First-principles data

- BaSrMn3As4 (space group Imm2, No. 44): r²SCAN maximum local magnetic moment 3.91 Bohr magnetons, saturation magnetic polarisation Js 0.00 T, energy gain of the FM state over the most stable alternative spin configuration -446 meV per magnetic atom
- MnCo3N (space group P4/mmm): r²SCAN mass per unit volume 7.60 g/cm3, E_hull (compound itself excluded from the hull) 174 meV atom⁻¹, cohesive energy Ec 4.50 eV/atom, density of states at the Fermi level 0.66 per eV per atom
- half-Heusler ScPtSb (space group F-43m, No. 216), compare: mixture: RPBE volume calculated with the RPBE functional 22.25 A^3/atom, ΔEf (RPBE) -1.145 eV/atom
- VMoO3F (space group Amm2, No. 38): r2SCAN+U mass per unit volume 5.26 g/cm3, E_hull (compound itself excluded from the hull) 17 meV atom⁻¹, density of states at the Fermi level 0.15 per eV per atom
- KAgBa3Te3 (space group P4/mmm): HSE06 calculated min. direct gap 1.94 eV
- PdTa2S6 (space group C2/m, No. 12): r²SCAN volume per atom 19 A^3/atom [measured: volume 19.25 Å³/atom (diffraction)]
- Tl2Se (space group P-3m1, No. 164): rev-vdW-DF2 net spin moment 0.0 Bohr magnetons per atom
- Sr2Mg(BO3)2 (space group C2/m): r2SCAN+rVV10 shear modulus 56 GPa, modulus of elasticity 144 GPa
- EuSO4 (space group I-4, No. 82): r2SCAN+rVV10 net spin moment 1.2 Bohr magnetons per atom
- Pb2Th5O12 (space group C2/m, No. 12): r²SCAN mass per unit volume 9.43 g/cm3, E_hull (compound itself excluded from the hull) 52 meV atom⁻¹, cohesive energy Ec 7.18 eV/atom
- NCl5 (space group R3m): rev-vdW-DF2 mass per unit volume 2.20 g/cm3, E_hull (compound itself excluded from the hull) 319 meV atom⁻¹
- Li2MnVO4 (space group Imma, No. 74): r2SCAN+rVV10 heat of formation -2.4 eV/atom